Computed values

r2SCAN run on GaAlBAs3 in Imm2 finished: lowest optical phonon frequency at Γ (imaginary shown as negative) = 85.19 cm⁻¹
vdW-DF-cx run on ZrTiV2Si2 in P4mm, on the lattice of ZrTiTa2Si2 finished: density of states N(E) averaged over approximately EF ± 0.2 eV = 0.618 states/eV per atom
r2SCAN run on Al2B2As3P in Pm finished: calculated energy gap = 0.51 eV
PET-OMat-S (machine-learned potential) run on MnAgGa in P6_3/mmc, on the lattice of MnCuGa (remark: without LO-TO splitting) finished: top zone-centre optical mode = 294 cm⁻¹
PBEsol run on NaScSeTe in R3m finished: isotropic shear modulus μ (Hill approximation) = 25.20 GPa, VRH-averaged elastic modulus E = 62.62 GPa, elastic tensor component C11 = 85.43 GPa, elastic tensor component C12 = 22.65 GPa, elastic tensor component C13 = 23.22 GPa
PBEsol run on monoclinic zinc tungstate, +2.4% uniaxial strain along [001] finished: lowest optical phonon frequency at Γ (imaginary shown as negative) = 84.91 cm⁻¹, orientationally averaged electronic relative permittivity εr,∞ = 5.468, directionally averaged long-wavelength refractive index = 2.338; vs experiment: unstrained ZnWO4 (P2/c): refractive index = 2.19 (single crystal, at 633 nm)
rSCAN run on ZnIn2SnAs4 in I-42m (remark: doubtful: the gap is so narrow that the bands may be crossed or inverted) finished: calculated energy gap = 0.14 eV
HISS run on Cu2Ga2Se3S in C2 finished: calculated energy gap = 2.18 eV; vs experiment: CuGaS0.5Se1.5 (alloy, I-42d): band gap = 1.87 eV (experimental value quoted from Samanta)
r2SCAN run on CsLiCdO2 in C2/m finished: effective mass of electrons = 0.35 m_e
HSE06 run on MgLu2HfO6 in R-3 finished: calculated energy gap = 6.02 eV
r2SCAN run on B4N2PAs in R3m finished: lowest optical phonon frequency at Γ (imaginary shown as negative) = 161.4 cm⁻¹
r2SCAN run on In3Al2P4Sb in Imm2, +1.6% uniaxial strain along [100], other dimensions held (remark: without LO-TO splitting) finished: top zone-centre optical mode = 402 cm⁻¹
r2SCAN run on CdO (cadmium oxide) in I4/m, +3.6% uniaxial strain along [100], other dimensions held finished: strain energy Es = 8.832 meV/atom, uniaxial stress (+ tensile, − compressive) = 4.078 GPa
PBEsol run on TiSnPt2S7Te in Cm finished: V/N = 21.2 A^3/atom
PBEsol run on CdS (cadmium sulfide) in P6_3mc finished: V/N = 24.7 A^3/atom; vs experiment: CdS (F-43m): volume = 24.81 Å³/atom (diffraction)
r2SCAN run on cubic perovskite CsHgF3 finished: effective mass of electrons = 0.35 m_e